First-principles data

Compound, Space group, System, Functional, Remark, Result, measured
"zinc and titanium co-doped Al0.67Sc0.33N, rocksalt phase, at 4.17% and 4.17% of the cation sites, respectively", -, "stress-free, one quasi-random Al28Sc16Ti2Zn2N48 cell", r2SCAN+rVV10, not checked against measurements, lattice constant a 4.231 Å, -
polar Pca2₁ Hf0.5Zr0.5O2 containing Gd on 6.25% of cation sites together with compensating O-site vacancies on 1.56% of O sites, -, "(001) film at +3% biaxial strain, one quasi-random Hf15Zr15Gd2O63 cell", r2SCAN+rVV10, not checked against measurements, lattice constant a 5.427 Å; lattice constant b 5.210 Å; lattice constant c 5.012 Å, -
planar-constrained hexagonal h-AlN with 33.3% of the cations replaced by Lu, -, "clamped to the wurtzite phase's (0001) plane at 0% biaxial strain, one quasi-random Al32Lu16N48 cell", r2SCAN+rVV10, not checked against measurements, lattice constant a 3.311 Å; lattice constant c 4.695 Å, -
8-formula-unit anatase TiO2 supercell with 1 Ge substituted for Ti, -, "stress-free, space group P-42m, the ideal anatase cell's axes a ≤ b", r2SCAN+rVV10, not checked against measurements, lattice constant a 3.757 Å; lattice constant b 3.757 Å; lattice constant c 9.538 Å; volume per formula unit 33.66 Å³, -
polar orthorhombic (Pca21) Hf0.5Zr0.5O2 with Nd on 12.5% of the cation sites and compensating vacancies on 3.12% of the O sites, -, "stress-free, one quasi-random Hf14Zr14Nd4O62 cell", DFT-r2SCAN, not checked against measurements, lattice constant a 5.304 Å; lattice constant b 5.112 Å; lattice constant c 5.168 Å, -
wurtzite-type Zn0.67Mg0.33O with beryllium substituted on 16.7% of the cation sites, -, "stress-free, one quasi-random Zn24Mg16Be8O48 cell", DFT-r2SCAN, not checked against measurements, lattice constant a 3.157 Å; lattice constant c 5.021 Å, -
zinc blende AlN with Ge on 6.25% of the cation sites and compensating vacancies on 2.08% of the cation sites, -, "stress-free, one quasi-random Al44Ge3N48 cell", DFT (LDA), not checked against measurements, lattice constant a 4.349 Å, -
oxygen-deficient Mg-doped rutile TiO2 (1 Ti-site Mg and 1 O vacancy in 8 f.u.), -, "lowest arrangement found, (110) film clamped to the lattice of IrO2, space group P1, the ideal rutile cell's axes a ≤ b", DFT (LDA), not checked against measurements; for one orientation of the dopants, lattice constant a 4.454 Å; lattice constant b 4.456 Å; lattice constant c 3.140 Å; volume per formula unit 31.14 Å³; largest deviation of a cell angle from 90° 1.9 degrees, -
wurtzite GaN with Y on 25% of the cation sites, -, "stress-free, one quasi-random Ga36Y12N48 cell", DFT-HSE06, not checked against measurements, lattice constant a 3.348 Å; lattice constant c 5.272 Å, -
perovskite-type CaTiO3, -, "(111) film at +2% biaxial strain, space group Pc, pseudocubic axes a ≤ b ≤ c", DFT (LDA), not checked against measurements, lattice constant a 3.789 Å; lattice constant b 3.789 Å; lattice constant c 3.808 Å; volume per formula unit 54.60 Å³; mean bond angle at the anions that join octahedra 153.4 degrees; largest deviation of a cell angle from 90° 1.6 degrees, -
zincblende AlN with 8.33% Nd cation substitution, -, "stress-free, one quasi-random Al44Nd4N48 cell", r2SCAN+rVV10, not checked against measurements, lattice constant a 4.454 Å, -
"ZrO2 in the polar orthorhombic Pca2_1 structure with Gd replacing 6.25% and Ce replacing 3.12% of the cations, charge-balanced by vacancies on 1.56% of the O sites", -, "stress-free, one quasi-random Zr29Gd2CeO63 cell", DFT (LDA), not checked against measurements, lattice constant a 5.228 Å; lattice constant b 5.049 Å; lattice constant c 5.076 Å, -
Hf2PbC, "P63/mmc, #194", -, DFT-PBEsol, -, lattice constant a 3.3389 Å; lattice constant c 14.5515 Å, a = 3.358 Å (powder)
wurtzite-type Zn0.67Mg0.33O containing Hf at 4.17% of cation sites and charge-balancing cation vacancies at 4.17% of cation sites, -, "stress-free, one quasi-random Zn28Mg16Hf2O48 cell", DFT-r2SCAN, not checked against measurements, lattice constant a 3.297 Å; lattice constant c 5.020 Å, -
Bi3Se4, "R-3m, #166", -, DFT-r2SCAN, "without dispersion, so weakly bound layers or chains may lie too far apart", lattice constant a (hexagonal axes) 4.330 Å; lattice constant c (hexagonal axes) 38.970 Å, -
C14 ReBe2, -, -, DFT-PBEsol, -, lattice constant a 4.3437 Å; lattice constant c 7.085 Å, "a = 4.354, c = 7.101 Å (MgZn2 type)"
wurtzite-type AlN with lutetium substituted on 16.7% of the cation sites, -, "(0001) film at -2% biaxial strain, one quasi-random Al40Lu8N48 cell", DFT-PBEsol, not checked against measurements, lattice constant a 3.150 Å; lattice constant c 5.136 Å, -
perovskite BaTiO3 with 1 Mg for Ti and 2 Ta for Ti in 8 formula units, -, "lowest arrangement found, stress-free, space group Cm, pseudocubic axes a ≤ b ≤ c", DFT (LDA), not checked against measurements, lattice constant a 3.982 Å; lattice constant b 3.982 Å; lattice constant c 3.985 Å; volume per formula unit 63.17 Å³; mean bond angle at the anions that join octahedra 175.9 degrees; largest deviation of a cell angle from 90° 0.1 degrees, -
Cu2GeS3, Imm2, axes a < c < b, DFT-r2SCAN, -, lattice constant a 3.749 Å; lattice constant b 11.103 Å; lattice constant c 5.275 Å, -
CrB-type NbB, Cmcm, axes c < a < b, DFT-PBEsol, -, lattice constant a 3.277 Å; lattice constant b 8.690 Å; lattice constant c 3.152 Å, "a = 3.297, b = 8.722, c = 3.165 Å (on the paper's own axes)"
wurtzite-type ZnO with beryllium substituted on 50% of the cation sites, -, "stress-free, one quasi-random Zn24Be24O48 cell", DFT-HSE06, not checked against measurements, lattice constant a 2.975 Å; lattice constant c 4.789 Å, -
rutile-structured TiO2, -, "(101) film strained 50% of the way to the lattice of SnO2, space group P1, the ideal rutile cell's axes", DFT-PBEsol, not checked against measurements, lattice constant a 4.678 Å; lattice constant b 4.681 Å; lattice constant c 2.928 Å; volume per formula unit 32.04 Å³; largest deviation of a cell angle from 90° 1.9 degrees, -
rutile-structured TiO2, -, "(110) film at +2% biaxial strain, space group Ima2, the ideal rutile cell's axes a ≤ b", DFT-PBEsol, not checked against measurements, lattice constant a 4.615 Å; lattice constant b 4.615 Å; lattice constant c 2.998 Å; volume per formula unit 31.91 Å³; largest deviation of a cell angle from 90° 1.8 degrees, -
IrO2, "P42/mnm, #136", rutile-type structure, DFT-PBEsol, -, lattice constant a 4.473 Å; lattice constant c 3.154 Å, "a = 4.499, c = 3.146 Å (rutile)"
"(La, Al) co-substituted perovskite SrTiO3 (1 La on Sr sites and 1 Al on Ti sites per 4 formula units)", -, "lowest arrangement found, (001) film at 0% biaxial strain, space group P1, pseudocubic axes a ≤ b", r2SCAN+rVV10, not checked against measurements; for one orientation of the dopants, lattice constant a 3.865 Å; lattice constant b 3.865 Å; lattice constant c 3.881 Å; volume per formula unit 57.98 Å³; mean bond angle at the anions that join octahedra 172.0 degrees; largest deviation of a cell angle from 90° 0.1 degrees, -
Cs7O, "P-6m2, #187", -, DFT-r2SCAN, -, lattice constant a 16.641 Å; lattice constant c 9.404 Å, "a = 16.309, c = 9.154 Å (single crystal, 223 K, X-ray diffraction)"
"ZrO2:(Y,Ta) in the polar Pca2₁ phase, on 12.5% and 12.5% of cation sites respectively", -, "stress-free, one quasi-random Zr24Y4Ta4O64 cell", DFT (LDA), not checked against measurements, lattice constant a 5.218 Å; lattice constant b 5.029 Å; lattice constant c 5.047 Å, -
layered hexagonal (held flat) AlN with Sc on 16.7% of the cation sites, -, "clamped to the wurtzite phase's (0001) plane at +2% biaxial strain, one quasi-random Al40Sc8N48 cell", r2SCAN+rVV10, not checked against measurements, lattice constant a 3.244 Å; lattice constant c 4.351 Å, -
wurtzite Al0.67Sc0.33N in which Ca replaces 4.17% of the cations and O replaces 4.17% of the anions, -, "stress-free, one quasi-random Al30Sc16Ca2N46O2 cell", DFT-HSE06, not checked against measurements, lattice constant a 3.304 Å; lattice constant c 4.953 Å, -
polar o-Hf0.5Zr0.5O2 co-doped with cation-site Sc (6.25%) and anion-site F (3.12%), -, "stress-free, one quasi-random Hf15Zr15Sc2O62F2 cell", DFT (LDA), not checked against measurements, lattice constant a 5.193 Å; lattice constant b 4.994 Å; lattice constant c 5.018 Å, -
rutile TiO2 with 1 Ti replaced by Al and 1 by P in a supercell of 8 formula units, -, "lowest arrangement found, stress-free, space group P1, the ideal rutile cell's axes a ≤ b", r2SCAN+rVV10, not checked against measurements, lattice constant a 4.553 Å; lattice constant b 4.617 Å; lattice constant c 2.932 Å; volume per formula unit 30.80 Å³; largest deviation of a cell angle from 90° 1.8 degrees, -
Sr2TiO4 in the Ruddlesden-Popper structure with 2 substitutional Hf on the Ti sublattice per 4-formula-unit cell, -, "lowest arrangement found, stress-free, space group P21/c, the ideal Ruddlesden-Popper cell's axes a ≤ b", DFT (LDA), not checked against measurements, lattice constant a 3.954 Å; lattice constant b 3.954 Å; lattice constant c 12.374 Å; volume per formula unit 96.70 Å³; mean bond angle at the anions that join octahedra 173.7 degrees, -